Cu$_{2}$Mn$_{3}$NbO$_{8}$ in P6$_{3}$mc, no. 186 was studied in PBE+U, where its net magnetic moment μ equals 0.9 Bohr magnetons per atom. CsAgCoF$_{4}$ in P2$_{1}$/c, no. 14 was studied in DFT-r2SCAN, where its net magnetic moment μ equals 0.4 Bohr magnetons per atom. CrTaN$_{2}$ in P4/mmm, no. 123 (same cell size and shape as TiTaN$_{2}$) was studied in LAK, where its net magnetic moment μ equals 0.7 Bohr magnetons per atom. L10 FePt (-1.6% (001) biaxial strain) was studied in DFT (LDA), where its net magnetic moment μ equals 1.6 Bohr magnetons per atom. In experiments on unstrained FePt (P4/mmm), the net moment is 1.7 μB/atom.